Simulation summary

Crystal; Space group; Case; measured; Functional; Result
tetragonal BaIrO₄Sr; I4mm; -; -; MACE-MPA-0 (machine-learned potential); atomic volume 15.1 Å^3/atom
Os; P63/mmc; -2% uniaxial strain along [11-20]; -; PET-OMat-S (machine-learned potential); "strain energy 11.21 meV/atom; uniaxial tensile stress (negative in compression) -13.02 GPa"
MoSeTe; Pm; +0.5% uniaxial strain along [001]; -; LDA; calculated minimum direct band gap 0.833 eV
tetragonal CdCu₂Te₄Ti; I4̄2m; uniaxial [110] strain of +1%; -; PBEsol; "strain energy 0.371 meV/atom; uniaxial tensile stress (negative in compression) 0.422 GPa"
tetragonal Co₃Fe₂Ni₃; P4mm; (001) biaxial strain, ε = +3%; -; PBEsol; "lattice parameter a 3.592 Å; unit cell dimension c 6.705 Å; ρ_calc 8.919 g/cc; average nearest-neighbor distance 2.446 Å; smallest first-neighbour distance of nickel 2.454 Å; distance from nickel to the furthest atom in its first coordination sphere 2.540 Å"
cubic BaO₄Se; F4̄3m; -; -; PBE; electron effective mass 0.44 m_e
tetragonal HfN₂V; P4/mmm; -; -; HSEsol; calculated band-gap energy 0.00 eV
Ge3SiO8; C2/m; -; -; r2SCAN; hole effective mass mh* harmonically averaged over directions 1.302 m_e
chalcopyrite-type GeP₂Zn; -; (001) biaxial strain, ε = -3%; unstrained GeP2Zn (I-42d): volume = 20.05 Å³/atom (diffraction); PBE; atomic volume 19.9 Å^3/atom
trigonal AlCu₂O₄Sc; P3̄m1; -; -; PBE; atomic volume 11.7 Å^3/atom
hexagonal KPZn; P6₃/mmc; -; -; r2SCAN; lowest optical-branch frequency at the BZ center (negative for an imaginary mode) 60.15 cm⁻¹
cubic PtSnZr; F4̄3m; -; -; LDA; hole effective mass mh* harmonically averaged over directions 0.442 m_e